DFT results

Task: estimate the DFT-LDA result for NaInRuH6 in P312 (remark: without LO-TO splitting).
Answer: highest-frequency Γ mode without LO–TO splitting 2006 cm⁻¹

Q: What does DFT (PBEsol) give for ordered MgSn$_{0.5}$Si$_{0.5}$P$_2$ in I$\bar{4}$, #82 (remark: without LO-TO splitting)?
A: The highest-frequency Γ mode without LO–TO splitting is 461 cm⁻¹.

Q: What does DFT (r2SCAN) give for ordered Rb$_{0.75}$K$_{0.25}$I in Cmmm, #65 (biaxially strained by -1% in the (001) plane) (remark: without LO-TO splitting)?
A: The highest-frequency Γ mode without LO–TO splitting is 104 cm⁻¹.

Task: estimate the r2SCAN+rVV10 result for Ni$_5$SbTe$_2$ in I4/mmm, #139 (at 4 GPa) (remark: without LO-TO splitting).
Answer: highest-frequency Γ mode without LO–TO splitting 277 cm⁻¹

Task: estimate the hybrid DFT (HSE06) result for Ca$_3$GeO$_5$ in P$\bar{4}$3m, #215 (remark: without LO-TO splitting).
Answer: highest-frequency Γ mode without LO–TO splitting 800 cm⁻¹

Task: estimate the DFT (PBEsol) result for Au$_5$Ti in Cmmm, #65 (at 15 GPa) (remark: without LO-TO splitting).
Answer: highest-frequency Γ mode without LO–TO splitting 242 cm⁻¹

Task: estimate the hybrid DFT (HSE06) result for GeNi$_2$Pd in P4/mmm, #123 (remark: without LO-TO splitting).
Answer: highest-frequency Γ mode without LO–TO splitting 273 cm⁻¹

Task: estimate the MACE-MPA-0 (machine-learned potential) result for In3AlAs4 in Pmm2 (remark: without LO-TO splitting).
Answer: highest-frequency Γ mode without LO–TO splitting 330 cm⁻¹

Q: What does DFT (PBEsol) give for ordered LaW$_2$Si$_{0.5}$Ge$_{1.5}$C in I4mm, #107 (remark: without LO-TO splitting)?
A: The highest-frequency Γ mode without LO–TO splitting is 741 cm⁻¹.

Task: estimate the DFT (PBEsol) result for ordered Ba$_{0.25}$Sr$_{0.5}$Ca$_{0.25}$Te in P2/m, #10 (remark: without LO-TO splitting).
Answer: highest-frequency Γ mode without LO–TO splitting 167 cm⁻¹

Q: What does DFT (PBEsol) give for A-type Y2O3 in P-3m1 (remark: without LO-TO splitting)?
A: The highest-frequency Γ mode without LO–TO splitting is 503 cm⁻¹.
Measurements on Y2O3 (Ia-3) find a highest zone-centre phonon of 592 cm⁻¹ (powder, Raman).

Q: What does PET-OMat-S (machine-learned potential) give for YScIn2N4 in R3m (remark: without LO-TO splitting)?
A: The highest-frequency Γ mode without LO–TO splitting is 580 cm⁻¹.